Ba1 O5 Sr4 in C2/m, (201) face by r2SCAN meta-GGA => surface energy 0.73 J/m2
Bi2 Hf3 Sb1 in Cmcm by r2SCAN+rVV10 => net magnetic moment 0.00 μB/atom
ilmenite magnesium metastannate, (01-12) face, on: anion by r2SCAN meta-GGA => adsorption energy of H on an anion -0.51 eV
Bi5 S7 in C2/m by r2SCAN, with faces that a learned potential relaxed and DFT didn't => formation energy of a 5 nm particle, from slabs that a learned potential relaxed and DFT didn't -0.264 eV per atom
Co1 Cu3 Zr4 in Pmm2 by r2SCAN meta-GGA => computed band gap 0.00 eV
Ba2 In2 O6 Sr1 in I4/mmm by HSE06 hybrid DFT => complexity factor of the electrons in HSE06 1.1, electron mass in HSE06, in the lightest direction 0.29 mₑ, electron mass in HSE06, in the heaviest direction 0.77 mₑ, least vertical distance from the electrons' band to the next, near its edge, in HSE06 1.81 eV, assured complexity factor of the electrons in HSE06 1.1, assured density-of-states mass of the electrons in HSE06 0.38 mₑ
silicon monoselenide in Cmc21 by evGW0 from r2SCAN => least direct gap by evGW0 1.80 eV
O6 Sb2 W1 in Fmm2 by HSE06 hybrid DFT => computed band gap 3.13 eV; vs lab value: O6 Sb2 W1 (P-1): band gap 2.42 eV (nanostructure, UV-vis absorption edge of a suspension)
Br1 Cl1 Tl1 in Fmm2, (001) face by r2SCAN+rVV10 => surface energy 0.17 J/m2
Cu3 P1 Te4 in I-42m by r2SCAN+rVV10 => density 6.03 g/cm³, energy above competing phases 59 meV/atom, cohesive energy 3.26 eV/atom, states at Fermi level 0.12 per eV per atom
O7 Ra3 Ti2 in Fmm2 by HSE06 hybrid DFT => volume 15.4 Å³/atom
O4 Ta1 Ti1 in I41md, neutral missing O atom by r2SCAN meta-GGA => change of the net moment by a vacancy 0.00 μB